CaZrWO6 (calcium zirconium tungsten oxide) [No. 149] by DFT (PBEsol) (remark: doubtful: two programs disagree under PBEsol) -> lowest zone-center optical phonon frequency (negative if imaginary) 29.39 1/cm
β-cristobalite SiO2 [No. 122] by hybrid DFT (HSE06) -> effective mass of electrons 0.56 m_0 [experiment: SiO2 (amorphous): electron mass = 0.5 m_e (film, tunnelling effective mass, thermally grown thin oxide, Fowler-Nordheim tunnelling)]
MnTiF6 (manganese titanium fluoride) [No. 225], biaxial ε∥ = -0.5%, (111) plane by hybrid DFT (HSE06) -> largest local spin magnetic moment μ_spin 4.232 μ_B
WRu3CoSi5 (tungsten ruthenium cobalt silicide) [No. 99] by vdW-DF-cx -> DOS within ~0.2 eV of EF 0.479 states/eV per atom
Mo3Pt2Cu3 intermetallic [No. 155] by MACE-MPA-0 (machine-learned potential) -> single-crystal elastic constant C44 68.24 GPa, isotropic Poisson ratio (VRH) 0.368, isotropic aggregate VP 5.181 km/s, polycrystalline shear wave velocity 2.364 km/s, ΘD (elastic) 324.7 K
V2WMn2 intermetallic [No. 166] by hybrid DFT (HSE06) -> volume per atom 12.5 A^3/atom
VSn4 [I-42m], +1% uniaxial strain along [100] by DFT (r2SCAN) -> calculated bandgap energy 0.00 eV
Hf2V3Os intermetallic [No. 166] by DFT (r2SCAN) -> R(589 nm) 67.02 %, real part of the complex refractive index at 193 nm 1.405
ZnIn2GeO6 [No. 146], uniaxially strained by -2.4% along [0001] by G0W0+BSE -> real part of the complex refractive index at 589 nm with excitonic effects 2.103
NaAu3ZrTe4 (sodium gold zirconium telluride) [No. 44] by DFT (PBEsol) -> crystallographic density Dx 7.508 g/cm³, nearest-neighbor distance averaged over all atoms 2.757 Å, a 8.900 Å, b lattice parameter 8.934 Å, cell parameter along the c axis 13.52 Å
NaO4Cl [No. 137] by MACE-MPA-0 (machine-learned potential) -> volume per atom 14.8 A^3/atom [experiment: NaO4Cl (Cmcm): volume = 13.58 Å³/atom (diffraction)]
Mg2Zr4CN [No. 164] by PET-OMAD-S (machine-learned potential) -> compression modulus 83 GPa
Cu9In2Ge [I4/mmm], I4/mmm order with 67% unlike pairs by SG4 (remark: doubtful: it includes the strain energy of another functional's geometry) -> heat of formation 0.00 eV per atom
Pb3ZrTiSnO9 [No. 8], biaxial ε∥ = -1%, (010) plane by AM05 -> calculated bandgap energy 2.55 eV
Co2Ag2Ir3 [Cm], +0.8% biaxial strain in the (001) plane by HISS -> calculated bandgap energy 0.00 eV
CoRuNi2 intermetallic [No. 25], Pmm2 configuration by DFT (r2SCAN) (remark: doubtful: it includes the strain energy of another functional's geometry) -> heat of formation 0.13 eV per atom
RhNiZnGa intermetallic [No. 216] by hybrid DFT (HSE06) -> calculated bandgap energy 0.00 eV
Rb2KRuF6 [Fm-3m] by WC (remark: doubtful: the average over energy may be far from the value at the Fermi level itself, and can even change the other way) -> DOS within ~0.2 eV of EF 0.811 states/eV per atom
SrPd2In intermetallic [No. 59] by DFT (PBEsol) -> heat of formation -0.61 eV per atom
BiSbSTe2 [No. 8] by PET-OMat-S (machine-learned potential) (remark: doubtful: it relaxed to a cell whose proportions differ from the given one's by over 8%) -> heat of formation 0.07 eV per atom
CoPd5 intermetallic [No. 189], 120° spin-spiral state by BLYP -> net magnetic moment μ 0.00 μ_B/atom
Ir2Ta intermetallic [No. 62] by SevenNet-0 (machine-learned potential) -> lowest zone-center optical phonon frequency (negative if imaginary) 44.32 1/cm
Hf2In2C (hafnium indium carbide) [No. 166], biaxial ε∥ = +1.5%, (0001) plane by DFT (r2SCAN) -> relative change in the (0001) interplanar spacing -0.522 %
NbPd2Al intermetallic [No. 194], lattice fixed to that of HfPd2Al by hybrid DFT (HSE06) -> calculated bandgap energy 0.00 eV